crystal; symmetry; case; functional; remark; result; experiment
Gd3Ga5O12 garnet; -; -; r²SCAN+rVV10; -; a-axis lattice constant 12.339 Å; a = 12.376 Å (garnet, high-purity stoichiometric)
ytterbium iron oxide (YbFe2O4); R-3m; -; BLYP; -; "a-axis lattice constant 3.478 Å; length of lattice vector c 25.808 Å"; a = 3.455, c = 25.054 Å (X-ray diffraction)
scheelite-type BaWO4; I41/a; -; PBE0; -; formation energy per atom -2.7 eV atom⁻¹; formation enthalpy = -1634 kJ/mol (tetragonal)
GdAg2; I4/mmm; -; r²SCANh; in its own antiferromagnetic order; magnetic moment 0.0 μ_B/atom; -
Na2SrGeS4; R3c; on the r2SCAN structure; G₀W₀@r²SCAN, plus r²SCAN's shift by spin-orbit coupling; -; calculated energy band gap 4.7 eV; band gap = 3.8 eV (powder, optical absorption edge)
D022 TiAl3; -; -; RPBE; -; "a-axis lattice constant 3.874 Å; length of lattice vector c 8.679 Å"; a = 3.849 Å (tetragonal)
rutile-type MnF2; -; -; PBE+U; -; cell volume per atom 14 Å3/atom; volume = 13.10 Å³/atom (diffraction)
otavite (CdCO3); R-3c; -; HSE06; -; calculated minimum vertical gap between the valence and conduction bands 5.58 eV; -
Li2WO3(TeO3); P21/c; -; revPBE; -; formation energy per atom -1.8 eV atom⁻¹; -
tetragonal TlS; I4/mcm; -; r²SCAN+D3; -; cell volume per atom 26 Å3/atom; volume = 25.76 Å³/atom (diffraction)
SbTeI; C2/m; -; vdW-DF2; -; "a-axis lattice constant 14.418 Å; length of lattice vector b 4.472 Å; length of lattice vector c 9.859 Å; crystallographic angle β 128.14 degrees"; a = 13.698, b = 4.229, c = 9.191 Å (monoclinic, single crystal, single-crystal XRD, on the paper's own axes)
cesium cadmium indium telluride (CsCdInTe3); C2/c; -; PBE0; -; calculated minimum vertical gap between the valence and conduction bands 2.70 eV; band gap = 1.78 eV (direct)
ferroelectric NaNO2; -; -; r²SCAN0; -; "shear modulus of a randomly oriented polycrystal 13.9 GPa; orientation-averaged Young's modulus 36.3 GPa; polycrystalline Poisson's ratio ν 0.307; single-crystal elastic constant C11 38.6 GPa; single-crystal elastic constant C12 24.8 GPa; single-crystal elastic constant C13 11.9 GPa"; -
YCd4O(BO3)3; Cm; -; HSE06; -; calculated minimum vertical gap between the valence and conduction bands 3.88 eV; -
ScSI; Pmmn; on the r2SCAN+rVV10 structure; DD-r²SCANH with spin-orbit coupling; -; calculated minimum vertical gap between the valence and conduction bands 3.04 eV; -
La3Si2; P4/mbm; -; PET-OMat (a learned potential that was trained on PBE), at its own relaxed structure and not DFT's; -; cell volume per atom 28 Å3/atom; -
hexagonal ZnS; -; on the r2SCAN structure; r²SCAN0; -; calculated energy band gap 4.5 eV; band gap = 3.91 eV (2H, 2 K, gap at Gamma)
PbCuAsS3; Pmn21; -; PBEsol; of the electrons alone, at long wavelengths; "RI 3.26; birefringence 0.146"; -
hedenbergite (CaFeSi2O6); -; -; PBE; -; calculated energy band gap 0.3 eV; -
Na2In2SiS6; Cc; -; revPBE+D3; -; cell volume per atom 24 Å3/atom; volume = 24.43 Å³/atom (293 K, diffraction)
C15 NbCo2; Fd-3m; -; r²SCANh; -; "m_spin(Nb) 0.24 μB; m_spin(Co) 1.76 μB"; -
corundum-type Rh2O3; -; -; LDA; -; formation energy per atom -1.0 eV atom⁻¹; Rh2O3 (phase not stated): formation enthalpy = -91.5 kcal/mol (298 K)
AgPd(IO3)3; P-1; -; B3LYP; it relaxed far from the starting structure; calculated energy band gap 3.6 eV; -
K2PdSe10; Pbam; -; rev-vdW-DF2; -; "a-axis lattice constant 8.265 Å; length of lattice vector b 16.380 Å; length of lattice vector c 11.040 Å"; -